Simulation summary

formula  symmetry  case  lab value  functional  remark  result
orthorhombic WHfO5  Pmn21, no. 31  under uniaxial strain of -1.2% in the [100] direction  -  PET-OMat-S (machine-learned potential)  -  energy relative to the unstrained cell 1.687 meV/atom; uniaxial stress, positive in tension -3.111 GPa
cubic zirconium carbide (ZrC)  Fm-3m, no. 225  at the lattice parameters of TaC  -  PBEsol  -  mean distance to the nearest neighbour 2.220 Å; mean distance from the Zr site to its 6 nearest neighbours 2.220 Å
orthorhombic NbW  Cmmm, no. 65  -  -  WC  -  volume 16.5 Å³ per atom
rhombohedral Ag4SrPSb  R3m, no. 160  -  -  PET-OMat-S (machine-learned potential)  -  elastic constant C11 100.6 GPa; elastic constant C12 55.95 GPa; elastic constant C13 31.12 GPa; elastic constant C33 80.74 GPa; elastic constant C44 -14.84 GPa
rhombohedral Sn3TiS8  R-3m, no. 166  at the lattice parameters of ZrSn3S8  -  HSEsol  -  calculated smallest direct gap 1.302 eV
fluorite-type LaH2  Fm-3m  started as fluorite  formation enthalpy -49.6 kcal/mol (dissociation pressure)  PBE+D4  -  formation energy -0.74 eV per atom
cubic platinum silicide (PtSi)  Fm-3m, no. 225  -  -  MS2  -  density of states within about 0.2 eV of the Fermi level 0.424 states/eV per atom; mean Fermi velocity 9.455 10⁵ m/s
cubic VMg4N4  P-43m, no. 215  +2.4% isotropic strain within the (110) plane  -  HSE06  -  largest spin moment on one atom 1.041 μB
Zr6CoAlSb  P-6  -  -  PBEsol  -  volume 20.1 Å³ per atom
orthorhombic SnNiCuAg  Pmm2, no. 25  -  -  PBE  -  formation energy 0.03 eV per atom
trigonal Sn2CuAu  P-3m1, no. 164  under uniaxial strain of +1.5% in the [1-100] direction  unstrained Sn2CuAu (P-3m1): a = 4.26, c = 5.269 Å (single crystal, X-ray diffraction)  PBEsol  -  lattice constant a 4.268 Å; lattice constant c 5.226 Å; density 10.16 g/cm³; mean distance to the nearest neighbour 2.666 Å; shortest distance from Cu to its first shell of neighbours 2.613 Å; longest distance from Cu to its first shell of neighbours 2.732 Å
tetragonal W2F5  P4/mmm, no. 123  -  -  PBEsol  -  density of states within about 0.4 eV of the Fermi level 0.778 states/eV per atom; shear modulus (Hill average) 32.23 GPa; Young's modulus (Hill average) 88.18 GPa; highest zone-centre vibration of the computed cell 731.4 cm⁻¹; Poisson's ratio (Hill average) 0.368
CdMgCl4  -  freestanding sheet  -  HSE06@PBE  -  electron affinity 3.12 eV
tetragonal MoWPb2O8  I-4, no. 82  +1.5% isotropic strain within the (100) plane  -  PBE  doubtful  electron effective mass 1.20 electron masses
InGa3As3Bi  Amm2  -  -  PBEsol  -  volume 26.1 Å³ per atom
rhombohedral Al4GaAs5  R3m, no. 160  -  -  PET-OMat-S (machine-learned potential)  -  formation energy -0.45 eV per atom